crystal & symmetry & case & method & remark & result & measured \\
\hline
T′-phase CuLa$_2$O$_4$ & - & +2% biaxial strain in the (001) plane, other dimensions held & r2SCAN & doubtful & resistivity from phonons at 300 K (along c) 118900 μΩ cm & - \\
Hf2TaNbGe2 & P-4m2 & - & revTPSS & - & volume 18.0 Å³/atom & - \\
V5Cu & Cmmm & - & PET-MAD-S 1.6 (machine-learned potential) & - & volume 12.9 Å³/atom & - \\
ordered Sn$_{0.5}$Ge$_{0.5}$O$_2$ & I4$_1$md & - & r2SCAN & - & volume 10.7 Å³/atom & - \\
CuAlSTe & I212121 & - & PBEsol & - & shear modulus (Hill average) 28.40 GPa; Young's modulus (Hill average) 75.09 GPa; Poisson's ratio (Hill average) 0.322; longitudinal speed of sound in a polycrystal 4.809 km/s; transverse speed of sound in a polycrystal 2.463 km/s & - \\
MgZn4S5 & I-4m2 & - & PET-MAD-S 1.6 (machine-learned potential) & without LO-TO splitting & highest zone-center phonon frequency 405 cm-1 & - \\
O$_4$Sc$_2$Sr & Ama2 & -0.5% biaxial strain in the (010) plane & r2SCAN+SOC & - & energy relative to the unstrained cell 0.262 meV/atom; mean in-plane stress, positive in tension -0.492 GPa & - \\
AuCaCuLa & F$\bar{4}$3m & - & PBEsol & - & bulk modulus 63 GPa & - \\
AgBaPdSr & Amm2 & - & PBEsol & without LO-TO splitting & highest zone-center phonon frequency 126 cm-1 & - \\
Cu$_2$RhSc & P4/mmm & - & LDA & - & formation energy -0.47 eV/atom & - \\
AlB2-type ScZn$_2$ & - & - & PBEsol+SOC & - & density of states within about 0.4 eV of the Fermi level 0.686 states/eV per atom & - \\
Ba$_4$BiCl$_5$ & Immm & - & LDA & doubtful: it includes the strain energy of another functional's geometry & formation energy -2.26 eV/atom & - \\
Co4Si3Ge5 & P-43m & - & PBEsol & - & bulk modulus 150 GPa & - \\
AlAs$_2$Ga$_5$P$_4$ & P3m1 & -1% uniaxial strain along [11-20] & LDA & - & volume 20.7 Å³/atom & - \\
Sc2ZrPdPt2 & C2/c & - & PBEsol & - & volume 18.3 Å³/atom & - \\
Pt$_7$Zr & Fm$\bar{3}$m & - & MACE-MPA-0 (machine-learned potential) & - & longitudinal speed of sound in a polycrystal 4.160 km/s; transverse speed of sound in a polycrystal 1.911 km/s; elastic Debye temperature 253.0 K & - \\
Al$_2$O$_3$ & C2/m & - & PBE0 & - & calculated smallest direct gap 7.282 eV & Al2O3 (R-3c): band gap 8.8 eV \\
CoFeScZr & P4mm & - & AM05 & - & volume 15.0 Å³/atom & - \\
fergusonite LuO$_4$Ta & C2/c & -0.5% uniaxial strain along [001] & r2SCAN & - & energy relative to the unstrained cell 0.270 meV/atom; uniaxial stress, positive in tension -1.469 GPa & - \\
BaSrCa2O2Te2 & P3m1 & +3.6% biaxial strain in the (0001) plane, other dimensions held & r2SCAN & without LO-TO splitting & highest zone-center phonon frequency 539 cm-1 & - \\
B$_4$YZr & P6/mmm & 2 + 2 superlattice & r2SCAN & - & volume 11.1 Å³/atom & - \\
MgZn3S3Se & R3m & - & r2SCAN & doubtful & mean lattice thermal conductivity at 300 K 14.26 W/(m K); lattice thermal conductivity across the c axis at 300 K 14.15 W/(m K); mean lattice thermal conductivity at 300 K with a single isotope of each element 14.84 W/(m K) & - \\
AsIn$_2$O$_8$Ta & Cmmm & - & HISS & without LO-TO splitting & highest zone-center phonon frequency 874 cm-1 & - \\
Hg$_3$MgSeTe$_3$ & Amm2 & - & r2SCAN & - & formation energy -0.41 eV/atom & - \\